Calculated properties

formula & space group & system & method & calculated VBM–CBM gap [eV] & experiment \\
\hline
α-ThSi2-type lanthanum disilicide & No. 141 & strained +4.5% in shear between [110] and [001] & r2SCAN+D3(BJ) & 0.00 & unstrained LaSi2 (I41/amd): band gap 0 eV (a metal, no gap) \\